Computed values

V$_{2}$TiMoS$_{8}$ (Pmm2, No. 25), lead dopant on a vanadium site (Pb$_{V}$) (site 2 of 2), on 1 of 4 sublattice sites; HSE06+D3(BJ); near-Fermi-level density of states (DOS, window half-width ≈ 0.4 eV): 0.230 states/eV per atom; degree of spin polarisation around E$_{F}$: 24.50 %; total spin magnetic moment of the cell: 2.608 Bohr magnetons; maximum local spin moment: 1.152 Bohr magnetons
TiCuAl5 (R3m), Zn substituting for Al (site 4 of 5), 1 in 20; HSEsol; near-Fermi-level density of states (DOS, window half-width ≈ 0.4 eV): 0.464 states/eV per atom
NaAgTe$_{2}$O$_{7}$ (Imma, No. 74); r2SCAN; near-Fermi-level density of states (DOS, window half-width ≈ 0.4 eV): 0.186 states/eV per atom; alloy formation enthalpy from the Imma parent compounds Ag$_{2}$Te$_{2}$O$_{7}$ and Na$_{2}$Te$_{2}$O$_{7}$: -5.604 meV atom⁻¹
ScRhIn$_{5}$ (P4/mmm, No. 123), niobium dopant on a scandium site (Nb$_{Sc}$), on 1 of 4 sublattice sites; AM05; near-Fermi-level density of states (DOS, window half-width ≈ 0.4 eV): 0.408 states/eV per atom
WCr$_{4}$Al (F$\bar{4}$3m, No. 216), neutral antisite tungsten on the chromium sublattice (W$_{Cr}$), 24-atom simulation cell; HISS; near-Fermi-level density of states (DOS, window half-width ≈ 0.4 eV): 0.342 states/eV per atom
1T-ZrTe$_{2}$; vdW-DF3-opt1; near-Fermi-level density of states (DOS, window half-width ≈ 0.4 eV): 0.343 states/eV per atom
TiTaNb$_{2}$C$_{3}$ (R3m, No. 160), neutral antisite tantalum on the titanium sublattice (Ta$_{Ti}$), 28-atom simulation cell; optB88-vdW; near-Fermi-level density of states (DOS, window half-width ≈ 0.4 eV): 0.464 states/eV per atom
Pt$_{3}$In$_{4}$ (R$\bar{3}$m, No. 166), magnesium dopant on an indium site (Mg$_{In}$) (7-fold site), on 1 of 16 sublattice sites; r2SCAN; near-Fermi-level density of states (DOS, window half-width ≈ 0.4 eV): 0.387 states/eV per atom
HfCoSi (Pnma, No. 62), molybdenum dopant on a cobalt site (Mo$_{Co}$), on 1 of 8 sublattice sites; optB88-vdW; near-Fermi-level density of states (DOS, window half-width ≈ 0.4 eV): 0.678 states/eV per atom
Mg$_{2}$MnRh$_{3}$ (P4/mmm, No. 123), cadmium dopant on a magnesium site (Cd$_{Mg}$), on 1 of 8 sublattice sites; r2SCAN; near-Fermi-level density of states (DOS, window half-width ≈ 0.4 eV): 0.680 states/eV per atom; degree of spin polarisation around E$_{F}$: -0.32 %; total spin magnetic moment of the cell: 0.108 Bohr magnetons; maximum local spin moment: 3.980 Bohr magnetons
Ge$_{7}$Si$_{3}$C$_{4}$ (Cm, No. 8); GFN1-xTB (tight binding); near-Fermi-level density of states (DOS, window half-width ≈ 0.4 eV): 0.130 states/eV per atom
Zr6NbMoC8 (C2/m), neutral C vacancy (site 2 of 4), 48-atom cell; r²SCAN+SOC; near-Fermi-level density of states (DOS, window half-width ≈ 0.4 eV): 0.229 states/eV per atom
Mg$_{4}$PbP$_{2}$As$_{2}$ (P4/mmm, No. 123), neutral lead monovacancy (V$_{Pb}$), 36-atom simulation cell; PBEsol; near-Fermi-level density of states (DOS, window half-width ≈ 0.4 eV): 0.518 states/eV per atom
UNi4Zn (F-43m), neutral U-on-Zn antisite, 24-atom cell; HSE06; near-Fermi-level density of states (DOS, window half-width ≈ 0.4 eV): 0.467 states/eV per atom; degree of spin polarisation around E$_{F}$: -5.53 %; total spin magnetic moment of the cell: 13.68 Bohr magnetons; maximum local spin moment: 1.470 Bohr magnetons
Pt2RhSc (#123), V_Pt (q = 0), calculated in a cell of 32 atoms; SOGGA11; near-Fermi-level density of states (DOS, window half-width ≈ 0.4 eV): 0.849 states/eV per atom
TiCu4ZnAl2 (P4/mmm), neutral Al vacancy (next to 8 Cu and 4 Ti), 32-atom cell; PBEsol; near-Fermi-level density of states (DOS, window half-width ≈ 0.4 eV): 0.475 states/eV per atom
TaWMoN$_{3}$ (P3, No. 143); r2SCAN; near-Fermi-level density of states (DOS, window half-width ≈ 0.4 eV): 0.578 states/eV per atom
ZrIn$_{6}$ (Fm$\bar{3}$m, No. 225), neutral antisite indium on the zirconium sublattice (In$_{Zr}$), 28-atom simulation cell; r2SCAN; near-Fermi-level density of states (DOS, window half-width ≈ 0.4 eV): 0.478 states/eV per atom
Zr$_{2}$MoFe$_{3}$ (R$\bar{3}$m, No. 166); r2SCAN; near-Fermi-level density of states (DOS, window half-width ≈ 0.4 eV): 0.710 states/eV per atom; maximum local spin moment: 2.518 Bohr magnetons
Hf$_{4}$SnAsN$_{2}$ (P$\bar{6}$m2, No. 187), neutral nitrogen monovacancy (V$_{N}$), 32-atom simulation cell; HLE17 (remark: doubtful); near-Fermi-level density of states (DOS, window half-width ≈ 0.4 eV): 0.454 states/eV per atom
Mg8YAg4 (C2/m), Cd substituting for Mg (12-fold site), 1 in 16; r2SCAN; near-Fermi-level density of states (DOS, window half-width ≈ 0.4 eV): 0.456 states/eV per atom
black P (Cmce, No. 64); rVV10; near-Fermi-level density of states (DOS, window half-width ≈ 0.4 eV): 0.062 states/eV per atom; Voigt–Reuss–Hill shear modulus: 18.41 GPa; E$_{Hill}$: 46.72 GPa; Poisson's ratio (Hill): 0.269 [measured: Young's modulus 46 GPa (black phosphorus, suspended few-layer flakes 4-30 nm thick, in high vacuum, AFM nanoindentation); P (plastic crystal phase): shear modulus 1.8 GPa; P (white, I-43m): Poisson's ratio 0.335]
Al$_{8}$C$_{3}$N$_{4}$ (R$\bar{3}$m, No. 166), boron dopant on a carbon site (B$_{C}$) (6-fold site), 11.1% B-doped; PBEsol; near-Fermi-level density of states (DOS, window half-width ≈ 0.4 eV): 0.074 states/eV per atom
Nb2W2S5Se3 (P1), P substituting for Se (site 1 of 3), 1 in 6; r²SCAN-L; near-Fermi-level density of states (DOS, window half-width ≈ 0.4 eV): 0.524 states/eV per atom
Fe3Sn (P63/mmc); vdW-DF2; near-Fermi-level density of states (DOS, window half-width ≈ 0.4 eV): 0.643 states/eV per atom; degree of spin polarisation around E$_{F}$: -19.24 %; maximum local spin moment: 2.296 Bohr magnetons [measured: ordered moment 2.2 μB (for Fe, saturation magnetisation)]
Fe$_{5}$Pb (P2/m, No. 10); SOGGA; near-Fermi-level density of states (DOS, window half-width ≈ 0.4 eV): 0.879 states/eV per atom; degree of spin polarisation around E$_{F}$: -18.66 %; maximum local spin moment: 2.555 Bohr magnetons
Ta$_{2}$NbV$_{2}$N$_{5}$ (P3m1, No. 156); r2SCAN; near-Fermi-level density of states (DOS, window half-width ≈ 0.4 eV): 0.116 states/eV per atom
Ca$_{2}$Rh$_{3}$NiGa$_{4}$ (P$\bar{4}$m2, No. 115), neutral antisite rhodium on the gallium sublattice (Rh$_{Ga}$) (site 3 of 3), 30-atom simulation cell; r²SCAN+SOC; near-Fermi-level density of states (DOS, window half-width ≈ 0.4 eV): 0.470 states/eV per atom
Sc$_{3}$Cu$_{7}$Zn$_{2}$ (R$\bar{3}$m, No. 166), silver dopant on a copper site (Ag$_{Cu}$) (7-fold site), 4.76% Ag-doped; PBEsol; near-Fermi-level density of states (DOS, window half-width ≈ 0.4 eV): 0.675 states/eV per atom
Y4AsPSe2 (P2/m); MS1; near-Fermi-level density of states (DOS, window half-width ≈ 0.4 eV): 0.307 states/eV per atom
La$_{2}$Ru$_{2}$Al (Immm, No. 71), neutral antisite lanthanum on the aluminum sublattice (La$_{Al}$), 35-atom simulation cell; HSE06; near-Fermi-level density of states (DOS, window half-width ≈ 0.4 eV): 0.468 states/eV per atom
Sr$_{2}$RuGa (R3m, No. 160); PBEsol; near-Fermi-level density of states (DOS, window half-width ≈ 0.4 eV): 0.693 states/eV per atom